Simulation summary

According to GW (G₀W₀@PBEsol), In₃P₂As (P3m1) has a calculated energy band gap of 0.64 eV. According to DFT-PBEsol, SnGeSi2O8 (Pmmm) has a calculated energy band gap of 2.11 eV. At the DFT-PBEsol level, LiNbO3-type MnSnO₃ (P = 2.5 GPa) shows a calculated energy band gap of 0.00 eV. Experiment gives GaP0.2As0.8 (alloy, F-43m) a band gap of 1.65 eV (300 K, direct, electroreflectance). According to DFT-PBEsol, ordered GaP₀.₂As₀.₈ (R3m) has a calculated energy band gap of 0.62 eV. At the PW91 level, LiHTaNbO6 (R3) shows a calculated energy band gap of 2.89 eV. According to DFT-PBEsol, Sc₂O₂Se (I4/mmm) has a calculated energy band gap of 1.14 eV. According to PBE0@PBE, SnGeSiN₄ (Cm) (ε_biax = -1% in the (001) plane) has a calculated energy band gap of 3.04 eV. According to DFT-r2SCAN, RhCu₂Al₆ (C2/m) (+2% uniaxial deformation along [100]) has a calculated energy band gap of 0.00 eV. At the HSE06@PBE level, Li6NBr3 (I4/m) (-4.5% uniaxial strain along [100]) shows a calculated energy band gap of 3.40 eV. At the DFT-PBEsol level, Ru2PbSi (P21) (on the lattice of Ru2GeSi) shows a calculated energy band gap of 0.00 eV. When In0.5Ga1.5O3 (alloy, monoclinic beta-Ga2O3 type (dominant), C2/m) is measured, the band gap is 4.55 eV (film). At the DFT-r2SCAN level, InGa3O6 (R3) shows a calculated energy band gap of 2.81 eV. At the GW (G₀W₀@PBE) level, rock-salt MgS (shear strain of +5.4% between the [001] and [110] directions) shows a calculated energy band gap of 3.81 eV.